DFT results

We ran HSE06@PBE on a nanosheet of Ga₂AlIn₃S₃Se₃ (remark: doubtful) and found that its electron affinity is 3.79 eV. We ran PBE+D3(BJ) on a nanosheet of ordered Sb₂S₁.₅Se₁.₅ (P2/m, monoclinic) (3-layer-thick film) and found that its electron affinity is 4.98 eV. When the (001) surface of Mg2ZnO3 (Immm) (13.6 Å film) is calculated with PBEsol, the electron affinity is 3.04 eV. When the (010) surface of Pb2SnS3 (P21/m) (8.4 Å film) is calculated with HSE06@PBE, the electron affinity is 3.14 eV. When the (1 0 0) face of monoclinic Ga₂O₃ (film thickness 12.1 Å) is calculated with WC, the electron affinity is 5.18 eV. Measurements on it find an electron affinity of 4 eV (single crystal, (100) face, photoemission spectroscopy). We ran LAK on the (1 1 0) face of sphalerite-type CdTe (film thickness 7.0 Å) and found that its electron affinity is 3.66 eV. When CdTe (F-43m) is measured, the electron affinity is 4.28 eV. When the (1 1 0) face of ferroelectric NaNO₂ (film thickness 12.1 Å) is calculated with HSE06@PBE, the electron affinity is 2.60 eV. We ran r2SCAN+D3(BJ) on a nanosheet of Bi₂OS₂ (P4/nmm, tetragonal) (2-layer-thick film) and found that its electron affinity is 4.19 eV. We ran PBE on the (1 0 0) face of BiNa₂SbO₄ (C2, monoclinic) (film thickness 8.8 Å) and found that its electron affinity is 3.76 eV. When a (110) film of BaTe (about 10 Å thick, with Sr for the outermost Ba) is calculated with LDA, the electron affinity is 3.00 eV. We ran r2SCAN+D3(BJ) on a sheet of Hf2ZrS4Se2 (C2/m) (1 layer) and found that its electron affinity is 5.07 eV. We ran HSE06@PBE on the (11-20) face of Cd₂MgSeTe₂ (P3m1, trigonal) (film thickness 6.8 Å) and found that its electron affinity is 3.51 eV. We ran PBEsol on the (1 0 0) face of orthorhombic MgGeN₂ (film thickness 11.0 Å) and found that its electron affinity is 3.50 eV. When the (1 0 0) face of Rh2O3(II)-type Al₂O₃ (film thickness 14.2 Å) is calculated with PBE, the electron affinity is 2.08 eV. Experiment gives Al2O3 (phase not stated) an electron affinity of 1.92 eV. We ran PBEsol on a (0001) film of Ge3N4 (about 8 Å thick, with As for the outermost N) and found that its electron affinity is 4.67 eV. When the (11-20) face of CuPt-ordered In₀.₅Ga₀.₅Sb (film thickness 9.1 Å) is calculated with PBE, the electron affinity is 3.95 eV. We ran PBE on the (11-20) face of InCuS₂ (P6₃/mmc, hexagonal) (film thickness 3.9 Å) and found that its electron affinity is 3.97 eV. Experimentally, InCuS2 (chalcopyrite, I-42d) has an electron affinity of 4.04 eV. When the (1 0 0) face of body-centered tetragonal ZnO (film thickness 8.3 Å) is calculated with PBEsol, the electron affinity is 4.57 eV. In experiments on ZnO (P63mc), the electron affinity is 4.35 eV (approximate). We ran LDA on a film with its surfaces parallel to the (110) planes of InAs (~9 Å thick) and found that its electron affinity is 4.45 eV. We ran PBE+D4 on a nanosheet of Tl₂O (R-3m, rhombohedral) (4-layer-thick film) and found that its electron affinity is 3.81 eV. When a nanosheet of W₂MoS₆ (Cm, monoclinic) (1L) is calculated with r2SCAN+D3(BJ), the electron affinity is 4.17 eV. We ran PBE on the (0 0 1) face of NbYO₄ (P2/c, monoclinic) (film thickness 10.5 Å) and found that its electron affinity is 3.49 eV. When a nanosheet of SnSb₂Te₄ (R-3m, rhombohedral) (2-layer-thick film) is calculated with HSE03, the electron affinity is 4.34 eV. When a nanosheet of ordered Hf₀.₅Ti₀.₅S₃ (Pm, monoclinic) (2-layer-thick film) is calculated with PBE+D3(BJ) (remark: doubtful), the electron affinity is 5.50 eV. When the (11-20) face of ordered Cs₀.₅Rb₀.₅I (R-3m, rhombohedral) (film thickness 13.5 Å) is calculated with PBE+D4, the electron affinity is 1.78 eV. When the (11-20) face of ZnGePAs (R3m, rhombohedral) (film thickness 8.0 Å) is calculated with PBEsol, the electron affinity is 4.72 eV. We ran PBE on the (10-10) face of ordered Sn₀.₂₅Si₀.₇₅ (P-3m1, trigonal) (d_slab = 3.5 Å, hydrogen termination) and found that its electron affinity is 3.57 eV. We ran PBE on the (11-20) face of ordered Ga₀.₆Al₀.₄Sb (R3m, rhombohedral) (film thickness 6.6 Å) and found that its electron affinity is 4.61 eV. When the (1 1 0) face of alpha-Ge (d_slab = 8.0 Å, hydrogen termination) is calculated with rSCAN, the electron affinity is 3.44 eV. When a nanosheet of Bi₂MnTe₄ (R-3m, rhombohedral) (1L) is calculated with vdW-DF-cx, the electron affinity is 4.00 eV. We ran HSEsol on the (11-20) surface of Al2PAs (R3m) (11.8 Å film) and found that its electron affinity is 4.30 eV. When the (0 0 1) face of karrooite (Ti₂MgO₅) (Cmcm, orthorhombic) (film thickness 5.1 Å) is calculated with LDA, the electron affinity is 3.72 eV.